Computed values

Crystal  Symmetry  Case  Functional  Remark  Result  experiment
BeSnAsP  Cc  temperature: 300  Boltzmann equation in PET-MAD, on a structure that the potential relaxed and DFT didn't  -  isotropic average of the lattice thermal conductivity κ_l at 300 K from MLP-based BTE calculations 28.67 W/mK; phonon thermal conductivity in the direction of highest conductivity at 300 K from Boltzmann transport calculations with an ML potential 30.52 W/mK; κ_L along the lowest-κ direction at 300 K (MLIP, BTE) 26.62 W/mK; highest-to-lowest directional ratio of lattice thermal conductivity κ_l at 300 K obtained by solving the BTE with a machine learning potential (MLP) 1.15; Tr(κ_L)/3 of the isotope-pure crystal at 300 K from the phonon Boltzmann equation with an ML interatomic potential 30.43 W/mK; average fractional linewidth Γ/ω at T = 300 K from the phonon BTE with an ML potential 0.40 %  -
monoclinic AlNdBa₂O₅  P2₁  -  r2SCAN+rVV10  -  E_form -3.31 eV per atom  -
Nd4SbTe3  I4/mmm  -  DFT-r2SCAN  -  mass density 6.94 g cm⁻³; energy above the convex hull of competing phases 2 meV/atom; DOS at the Fermi level 0.48 per eV per atom  -
tetragonal Cu₄Pd₈Sr  I4/mmm  -  DFT-r2SCAN  -  mean atomic volume 15.2 A^3/atom  -
orthorhombic NH₆CuSe₂O₆Cl  Pnma  -  r2SCAN+U  -  mean atomic volume 11.6 A^3/atom  -
lead-tin yellow type I (SnPb₂O₄)  P4₂/mbc  -  Boltzmann equation in r2SCAN  -  relative coherence contribution to the lattice thermal conductivity at 300 K (BTE, r2SCAN) 9.00 %; max-to-min anisotropy ratio of the phonon thermal conductivity at 300 K from r²SCAN BTE calculations 1.89; lattice thermal conductivity along the least conductive direction at 300 K (BTE, r2SCAN) 2.55 W/mK; r2SCAN BTE mode-averaged phonon linewidth normalized by frequency at 300 K 2.40 %; lattice thermal conductivity (κ_xx + κ_yy + κ_zz)/3 at 300 K (r2SCAN, BTE) 3.30 W/mK  -
CuPt-ordered Ga₂AsP  -  -  DFT-HSE06  -  E_form -0.47 eV per atom  -
rhombohedral ZnHg₄Se₅  R3m  -  HSE06+D3  -  E_form -0.37 eV per atom  -
tetragonal Ta₅Sb₄  I4/m  -  r2SCAN+rVV10  -  width of the photon-energy interval showing hyperbolic behaviour 0.00 eV; CIELAB chroma 4; CIELAB L* 75; a* (redness/greenness) 1; b* color value (+ yellow, − blue) 4; minimum plasma energy over polarizations 2.77 eV  -
Pt7Au2  P-3m1  no spin  r2SCAN+rVV10  -  mean atomic volume 15.6 A^3/atom  -
SiTeS  P-1  temperature: 300  r2SCAN+rVV10  -  lattice thermal conductivity κ_L in the c direction at 300 K from the phonon BTE with the r2SCAN functional 1.06 W/mK  -
Zr3RuO  Pnma  no spin  DFT-r2SCAN  -  calculated VBM–CBM gap 0.00 eV  -
tetragonal BiBaSe₂F  P4/nmm  -  optB86b-vdW  -  E_form -1.83 eV per atom  -
(0 0 1)-oriented orthorhombic TaI₂Cl₂ surface  Immm  -  r2SCAN+rVV10  -  surface energy σ 0.16 J/m²  -
YCdTl  P-62m  no spin  DFT-r2SCAN  -  E_form -0.42 eV per atom  -
orthorhombic VLi₂F₄  Imma  temperature: 300  DFT-HSE06  without scattering by spins  lattice thermal conductivity (LTC) along the highest-LTC direction, HSE06-BTE, 300 K 5.50 W/mK; mean phonon thermal conductivity κ_ph at 300 K for isotopically pure material (Boltzmann transport, HSE06) 4.33 W/mK; a-axis lattice thermal conductivity at 300 K (BTE, HSE06) 3.52 W/mK; κ_lat along the b axis at 300 K from the phonon Boltzmann equation in HSE06 5.50 W/mK; c-axis lattice thermal conductivity at 300 K from the Boltzmann transport equation with HSE06 3.96 W/mK  -
(1 0 1)-oriented triclinic PdS₂Cl₆ surface  P-1  -  r2SCAN+rVV10  -  surface energy σ 0.18 J/m²  -
orthorhombic HgAg₂SI₂  Cmc2₁  -  DFT-r2SCAN  -  E_form -0.30 eV per atom  -
AgZn2GaS4  I-42m  bands: hse06, direction: fastest, kelvin: 300, field: 100, length: 50, mass: 0.21, screening: 0.065  ensemble Monte Carlo (on r2SCAN's valleys corrected by HSE06, with an input set by hand)  with an input chosen by hand  maximum electron drift velocity 1.71 10⁷ cm/s; field E at which electron v_d reaches 90% of v_max 65 kV/cm; field E_p at the maximum of the electron velocity-field characteristic 85 kV/cm; relative decrease in electron velocity between the peak-velocity field and twice that field 33 %; electron drift velocity v_d at E = 100 kV/cm 1.66 10⁷ cm/s; average energy per electron in an electric field of 100 kV/cm 0.532 eV  -
hexagonal Zn₂AuCa₂P₃  P6₃/mmc  -  DFT-r2SCAN  -  rigidity modulus 42 GPa; E 106 GPa  -
rhombohedral In₂Hg₂Te  R-3m  -  r2SCAN+rVV10  -  rigidity modulus 11 GPa; E 30 GPa  -
orthorhombic FeMnB₂  Amm2  -  DFT-r2SCAN  -  width of the photon-energy interval showing hyperbolic behaviour 0.00 eV; CIELAB chroma 2; CIELAB L* 77; a* (redness/greenness) 1; b* color value (+ yellow, − blue) 2; minimum plasma energy over polarizations 4.66 eV  -
AgZn2InTe4  I-4  -  DFT-HSE06  -  calculated min. direct gap 1.34 eV  -
tetragonal Zn₃MgTe₄  I-42m  temperature: 300, bands: hse06, carriers: electrons, doping: 18  strained cells' levels (r2SCAN, without spin-orbit coupling)  -  electron deformation potential 5.6 eV  -
wolframite-type TaScO₄  -  -  Boltzmann equation in the hybrid HSE06  -  coherence (tunnelling) conductivity normalised to total κ_L at 300 K (HSE06 + BTE) 4.02 %; highest-to-lowest directional ratio of lattice thermal conductivity κ_l at 300 K obtained by solving the BTE with HSE06 1.72; κ_L along the lowest-κ_L direction (HSE06, 300 K) 7.02 W/mK; phonon ⟨Γ/ω⟩ at 300 K (HSE06, BTE) 1.55 %; average κ_L at 300 K (HSE06, BTE) 9.67 W/mK  -
orthorhombic AlIn₂N₃  Cmc2₁  -  DFT-PBEsol  -  rigidity modulus 72 GPa; E 188 GPa  -
L21 AlHfCu₂  -  -  DFT-r2SCAN  -  mean atomic volume 14.6 A^3/atom  -
(1 0 0)-oriented cubic AlCo₆Sc₁₂ surface  Im-3  -  DFT-r2SCAN  -  work function Φ 3.15 eV  -
PrZnSbO  P4/nmm  -  Boltzmann equation in the hybrid HSE06  -  coherence (tunnelling) conductivity normalised to total κ_L at 300 K (HSE06 + BTE) 3.71 %; lattice thermal conductivity anisotropy κ_max/κ_min at 300 K (HSE06) 2.24; κ_L along the lowest-κ_L direction (HSE06, 300 K) 1.87 W/mK; average frequency-normalised phonon broadening at 300 K at the HSE06 level 2.5 %; average κ_L at 300 K (HSE06, BTE) 3.43 W/mK  -
rock-salt PbTe  Fm-3m  -  optB86b-vdW  -  mean atomic volume 34.4 A^3/atom  volume = 33.36 Å³/atom (120 K, diffraction)
V2AlN  P63/mmc  (10-12) surface  DFT-r2SCAN  -  surface energy σ 2.08 J/m²  -
hexagonal Co₄DyB  P6/mmm  -  DFT-r2SCAN  -  bulk elastic modulus 169 GPa  -